DFT results

1. AgNaBr$_2$ (space group P4/mmm): r2SCAN+rVV10 hole mass in the heaviest direction 1.08 mₑ, holes' distance to the next band at their edge 0.09 eV, electrons' least distance to the next band, among the states near their edge 3.02 eV, holes' least distance to the next band, among the states near their edge 0.00 eV, greatest mass of either carrier in any direction 1.08 mₑ, greater of the two carriers' density-of-states masses 2.31 mₑ
2. MnCuNaS$_2$ (space group P3m1): r2SCAN+rVV10 hole mass in the heaviest direction 26.91 mₑ, holes' distance to the next band at their edge 0.03 eV, electrons' least distance to the next band, among the states near their edge 0.02 eV, holes' least distance to the next band, among the states near their edge 0.00 eV
3. Au$_3$TlS$_2$ (space group P$\bar{3}$m1): r2SCAN+rVV10 hole mass in the heaviest direction 0.88 mₑ, holes' distance to the next band at their edge 0.00 eV, electrons' least distance to the next band, among the states near their edge 1.85 eV, holes' least distance to the next band, among the states near their edge 0.00 eV
4. ThFeAsN (space group P4/nmm): r2SCAN hole mass in the heaviest direction 13.82 mₑ, holes' distance to the next band at their edge 0.83 eV, electrons' least distance to the next band, among the states near their edge 0.29 eV, holes' least distance to the next band, among the states near their edge 0.66 eV
5. LiCa3Cu2As3 (space group Amm2): r2SCAN hole mass in the heaviest direction 0.69 mₑ, holes' distance to the next band at their edge 0.25 eV, electrons' least distance to the next band, among the states near their edge 0.72 eV, holes' least distance to the next band, among the states near their edge 0.18 eV, mean mass of the heavier carrier 0.25 mₑ
6. scheelite-type LuAsO$_4$: r2SCAN hole mass in the heaviest direction 10.23 mₑ, holes' distance to the next band at their edge 0.00 eV, electrons' least distance to the next band, among the states near their edge 1.97 eV, holes' least distance to the next band, among the states near their edge 0.00 eV, distance from the electrons' edge to the other spin's 0.00 eV, distance from the holes' edge to the other spin's 0.00 eV
7. CrSiTe$_3$ (space group R$\bar{3}$): r2SCAN+rVV10 hole mass in the heaviest direction 12.03 mₑ, holes' distance to the next band at their edge 0.00 eV, electrons' least distance to the next band, among the states near their edge 0.44 eV, holes' least distance to the next band, among the states near their edge 0.00 eV
8. Sn$_2$SrSe$_3$ (space group P$\bar{3}$m1): r2SCAN+rVV10 hole mass in the heaviest direction 0.31 mₑ, holes' distance to the next band at their edge 1.82 eV, electrons' least distance to the next band, among the states near their edge 1.05 eV, holes' least distance to the next band, among the states near their edge 1.59 eV, greatest mass of either carrier in any direction 0.42 mₑ
9. Pb$_2$TeO$_5$ (space group C2/c): r2SCAN hole mass in the heaviest direction 3.08 mₑ, holes' distance to the next band at their edge 0.05 eV, electrons' least distance to the next band, among the states near their edge 0.43 eV, holes' least distance to the next band, among the states near their edge 0.00 eV
10. wurtzite ZnS (space group P6$_3$mc): r2SCAN hole mass in the heaviest direction 1.479 mₑ, holes' distance to the next band at their edge 0.00 eV [experiment: hole mass 1.4 m_e (along c, top)]
11. NbHTe$_2$ (space group R3m): r2SCAN+rVV10 hole mass in the heaviest direction 1.67 mₑ, holes' distance to the next band at their edge 1.44 eV, electrons' least distance to the next band, among the states near their edge 0.92 eV, holes' least distance to the next band, among the states near their edge 0.17 eV, distance from the electrons' edge to the other spin's 0.00 eV, distance from the holes' edge to the other spin's 0.00 eV
12. SbBO$_4$ (space group I$\bar{4}$): r2SCAN hole mass in the heaviest direction 6.34 mₑ, holes' distance to the next band at their edge 0.29 eV, least vertical distance from the electrons' band to the next, near its edge 4.21 eV, holes' least distance to the next band, among the states near their edge 0.00 eV